Q: What does r2SCAN give for Ca2ScO3F (P4/nmm)?
A: The volume is 13.9 Å³/atom.

Q: What does PBEsol give for Ag3ClI2 (#44)?
A: The volume is 30.8 Å³/atom.

Task: estimate the PET-MAD-S 1.6 (machine-learned potential) result for Pb3MgTeS2Se (#1).
Answer: volume 27.7 Å³/atom

Task: estimate the rev-vdW-DF2 result for vanadium(IV) sulfide (#160) (at a pressure of 0.5 GPa).
Answer: volume 16.6 Å³/atom

Q: What does r2SCAN+rVV10 give for Sn2Re2Se5Te3 (P3m1)?
A: The volume is 25.2 Å³/atom.

Task: estimate the r2SCAN result for Cu2AgIr3 (#156).
Answer: volume 14.0 Å³/atom

Task: estimate the rVV10 result for C10H8Cl2F2N2Pt (#2) (at a pressure of 0.5 GPa).
Answer: volume 11.2 Å³/atom
As measured, C10H8Cl2F2N2Pt (P-1) at ambient pressure has a volume of 11.95 Å³/atom (150 K, diffraction).

Q: What does PBEsol give for Nb5Ga6 (Cmmm)?
A: The volume is 16.2 Å³/atom.

Task: estimate the r2SCAN result for Zr6FeCd5 (Immm).
Answer: volume 20.6 Å³/atom

Task: estimate the LDA result for Ni2Pt2Co3Mn (#115).
Answer: volume 11.5 Å³/atom

Q: What does PBEsol give for GaInTe3 (#194)?
A: The volume is 31.5 Å³/atom.

Task: estimate the CHGNet 0.3.0 (machine-learned potential) result for VLiNaF6 (#149).
Answer: volume 12.0 Å³/atom

Task: estimate the PBEsol result for GaAlIn2Pd12 (#139).
Answer: volume 15.0 Å³/atom

Q: What does PBEsol give for Co5NbTi4 (#123) (at a pressure of 16 GPa)?
A: The volume is 11.9 Å³/atom.

Task: estimate the PET-OMat-S (machine-learned potential) result for CrCo2 (Cmcm).
Answer: volume 10.6 Å³/atom

Task: estimate the r2SCAN+SOC result for Sn2Rh2YMg (#164).
Answer: volume 20.1 Å³/atom

Q: What does MACE-MPA-0 (machine-learned potential) give for VTaGe (I4/mmm)?
A: The volume is 16.5 Å³/atom.

Task: estimate the PBEsol result for NaCl-type yttrium monoselenide (+1.6% uniaxial deformation along [001]).
Answer: volume 23.3 Å³/atom
When unstrained YSe (Fm-3m) is measured, the volume is 23.76 Å³/atom (diffraction).

Task: estimate the PET-OMat-S (machine-learned potential) result for europium hydride chloride (#129) (-1% uniaxial deformation along [110]).
Answer: volume 18.7 Å³/atom

Task: estimate the PBEsol result for Zn5MgS6 (#21) (-1% uniaxial deformation along [001]).
Answer: volume 19.7 Å³/atom

Task: estimate the PBEsol result for RbCsBrI (#123) (-1% uniaxial deformation along [100]).
Answer: volume 48.4 Å³/atom

Q: What does PET-OMat-S+D3(BJ) (machine-learned potential) give for HgCoC4N4Se4 (I-4) (-0.8% biaxial strain in the (001) plane) (remark: doubtful: it relaxed to a cell whose proportions differ from the given one's by over 8%)?
A: The volume is 21.0 Å³/atom.
In experiments on unstrained HgCoC4N4Se4 (I-4), the volume is 21.00 Å³/atom (213 K, diffraction).

Q: What does PBEsol give for Pb4MgSeTe4 (I4/mmm)?
A: The volume is 31.4 Å³/atom.

Task: estimate the PBEsol+D3(BJ) result for Ga3AlPAs3 (Pmm2).
Answer: volume 21.8 Å³/atom

Task: estimate the r2SCAN+rVV10 result for WSn3S2Se6 (P3m1).
Answer: volume 23.6 Å³/atom

Q: What does r2SCAN+rVV10 give for AuCu5Co4Hf6 (#38) (-2.4% uniaxial deformation along [001])?
A: The volume is 15.2 Å³/atom.

Q: What does SevenNet-l3i5 (machine-learned potential) give for Ni3Co4Ru (#12)?
A: The volume is 11.1 Å³/atom.

Task: estimate the r2SCAN result for WGa (I41/amd).
Answer: volume 15.2 Å³/atom

Q: What does r2SCAN give for InZn2P2 (#139)?
A: The volume is 19.7 Å³/atom.

Task: estimate the r2SCAN result for PtLa (#194).
Answer: volume 26.7 Å³/atom

Q: What does PBEsol give for tantalum monoboride (#63) (-0.5% (001) biaxial strain)?
A: The volume is 11.0 Å³/atom.
As measured, unstrained TaB (Cmcm) has a volume of 11.21 Å³/atom (diffraction).

Q: What does PET-OMat-S (machine-learned potential) give for AlGaIn5P7 (#160) (+2.4% (0001) biaxial strain)?
A: The volume is 25.7 Å³/atom.